DFT results

Crystal & Space group & Case & Method & Remark & Result & measured \\
\hline
InMo3Re3Te6Se2 & R3 & - & r2SCAN+rVV10 & - & formation energy from the elements -0.31 eV per atom & - \\
(110)-oriented orthorhombic Zr$_4$Ni$_3$Ge surface & Pmm2 & treated as non-magnetic & DFT-PBEsol & - & surface energy per unit area 1.84 J m-2 & - \\
Sr2GaTaO6 & I4/m & (211) surface & DFT-r2SCAN & perhaps lowered by a distortion & surface energy per unit area 1.31 J m-2 & - \\
rhombohedral NaYZn(SO$_4$)$_3$ & R3c & - & DFT-HSE06 & - & computed energy band gap 6.63 eV & - \\
rhombohedral KVO$_2$ & R$\bar{3}$m & - & DFT-r2SCAN & - & incompressibility 116 GPa & - \\
monoclinic Sr$_5$O$_2$(AsO$_4$)$_2$ & P2$_1$ & - & DFT-HSE06 & - & mean atomic volume 16.6 Å^3/atom & - \\
(011)-oriented monoclinic Hg$_2$Cd$_2$TeSe$_3$ surface & C2 & - & r2SCAN+rVV10 & - & surface energy per unit area 0.35 J m-2 & - \\
monoclinic lanthanum orthoniobate (LaNbO$_4$) & P2/c & - & DFT-HSE06 & - & computed minimum direct energy gap 5.22 eV & LaNbO4 (C2/c): optical gap 4.35 eV (from a fit that allows for excitons, at an unstated temperature, by diffuse reflectance, on a powder) \\
rhombohedral La$_7$YGa$_8$O$_{24}$ & R32 & - & DFT-HSE06 & - & formation energy from the elements -2.79 eV per atom & - \\
CdGa2SnN4 & I-4 & - & DFT-r2SCAN & - & computed energy band gap 0.67 eV & - \\
monoclinic Mg$_{35}$Mn$_4$GeO$_{40}$ & Cm & - & r2SCAN+U & - & computed energy band gap 2.96 eV & - \\
monoclinic LiAlSi$_2$O$_6$ & C2/c & - & DFT-HSE06 & - & computed minimum direct energy gap 7.64 eV & - \\